[r²SCAN+rVV10] SrPbI₄ (P2/m, No. 10): electron mass (along b) = 0.26 m_e, electron mass (along c) = 1.0 m_e, electron mass (along a) = 4.2 m_e
[r²SCAN+rVV10] Y3SI7 (P3m1): mean Bader basin volume (Y) = 15.7 Å³, mean Bader basin volume (S) = 37.3 Å³, mean Bader basin volume (I) = 49.4 Å³
[r²SCAN+rVV10] CsNdZnTe₃ (Cmcm, No. 63): bulk modulus = 21 GPa
[r²SCAN] SrPtRhO₆ (P312, No. 149): field gradient Vzz (O) = -7.29 ×10²¹ V/m², field gradient's asymmetry (O) = 0.97, quadrupole coupling size (O) = 4.51 MHz, highest NQR line (O) = 1.20 MHz
[r²SCAN+rVV10] Rb2CuAuS2 (C2/m): mean Bader charge (Rb) = 0.82 e, mean Bader charge (Cu) = 0.34 e, mean Bader charge (Au) = -0.14 e, mean Bader charge (S) = -0.92 e
[HSE] Tl3Sc3PaS8 (R-3m): calculated band gap = 0.90 eV
[r²SCAN] TaNb₅Ru₄ (C2/m, No. 12): nearest neighbours (Nb–Ru) = 2.72 Å, nearest neighbours (Nb–Nb) = 2.73 Å, nearest neighbours (Ta–Ru) = 2.74 Å
[r²SCAN] KIn(SeO3)2 (Pnma): volume = 15.5 Å³ per atom [measured: volume = 15.22 Å³/atom (200 K, diffraction)]
[r²SCAN+rVV10] C₅H₅AlBr₃N (P2₁/c, No. 14): hole mass (at 10° from a) = 3.2 m_e, hole mass (at 10° from the normal to the ab plane) = 14 m_e
[r²SCAN] Hf2AlSi3 (Amm2): mean interband ε2 from 800 to 2500 nm = 28
[r²SCAN] Pd₄InSn (C2/m, No. 12): mean Bader basin volume (Pd) = 17.1 Å³, mean Bader basin volume (In) = 15.0 Å³, mean Bader basin volume (Sn) = 16.3 Å³
[r²SCAN+rVV10] AgW6Te6 (C2/m): volume = 25.4 Å³ per atom
[r²SCAN] La₈Al₂Sn (Immm, No. 71), Mössbauer signal from 119Sn nuclei: isomer shift against CaSnO3 or SnO2 (Sn) = 1.83 mm/s, quadrupole splitting (Sn) = 0.68 mm/s, field gradient Vzz (Sn) = -8.14 ×10²¹ V/m², field gradient's asymmetry (Sn) = 0.19
[r²SCAN+rVV10] Tl₂PdBr₃F (Amm2, No. 38): mean electron effective mass = 0.73 electron masses
[r²SCAN+rVV10 shifted to the HSE06 gap] Na2SnGeP2 (P3m1): refractive index at long wavelengths = 3.05, electronic permittivity = 9.32, refractive index at 589 nm = 3.66, birefringence at long wavelengths = 0.373, birefringence at 589 nm = 0.467, onset of direct absorption at 1 per μm = 1.91 eV
[r²SCAN shifted to the HSE06 gap] KCrO3Cl (P21/c): onset of direct absorption at 1 per μm = 4.36 eV, calculated onset above band gap = 0.00 eV, onset of direct absorption at 10 per μm = 4.41 eV, direct absorption at 589 nm = 0.00 per μm, efficiency of an ideal solar cell 0.5 μm thick by direct absorption = 0.0 %